DFT results

crystal; space group; case; method; remark; result; experiment
Al₄AsP₃; P4̄3m; -; r2SCAN; -; formation energy from the elements -0.7 eV/atom; -
LiInTe₂; R3m; -; PET-OMat-S (machine-learned potential); -; lowest Γ-point phonon frequency excluding acoustic modes (imaginary reported as negative) 20.91 cm⁻¹; -
RuO₂; Fm3̄m; at 3 GPa; PET-OMAD-S (machine-learned potential); -; V/N 9 Å3/atom; RuO2 (P42/mnm) at ambient pressure: volume = 10.45 Å³/atom (diffraction)
Ba₃Zr₂SnO₉; Cmmm; -; SevenNet-l3i5 (machine-learned potential); without LO-TO splitting; highest phonon wavenumber at q = 0 (without LO–TO splitting) 730 cm⁻¹; -
Li₅NCl₂; R3̄m; +1.5% uniaxial strain along [1-100]; PBEsol; -; V/N 13 Å3/atom; -
PbAl₂HfO₆; I4̄2m; -; HSE06@PBE; -; theoretical direct band gap 4.587 eV; -
PbSi2; I4/mmm; -; PBEsol; -; V/N 20 Å3/atom; -
SnSb₂O₆; R3; -; PBE+D3(BJ); -; formation energy from the elements -1.2 eV/atom; -
TlGaSSe; -; free-standing 2D crystal; PBE+D3(BJ); doubtful; ionisation energy 5.1 eV; -
Cr₂AlGaO₆; R3; -; PBEsol; not the ground state; formation energy from the elements -2.2 eV/atom; -
SiGe₂C; P3m1; -; rev-vdW-DF2; -; V/N 17 Å3/atom; -
B3 AlP; -; +3.38% shear strain between [110] and [001]; GFN1-xTB (tight binding); -; lowest Γ-point phonon frequency excluding acoustic modes (imaginary reported as negative) 359.2 cm⁻¹; -
defect chalcopyrite CdGa₂Te₄; -; -1% biaxial strain in the (100) plane; PW91; -; average electron effective mass 0.12 m₀; -
RuH3; R-3c; at 4 GPa; PBE; -; V/N 6 Å3/atom; -
GeTe₃S; Cm; -; optB88-vdW; -; mean density of states in a window of roughly ±0.2 eV centred on EF 0.294 states/eV per atom; -
ScAlO3; R3m; +2% uniaxial strain along [11-20]; HSE06; -; theoretical electronic band gap 6.0 eV; -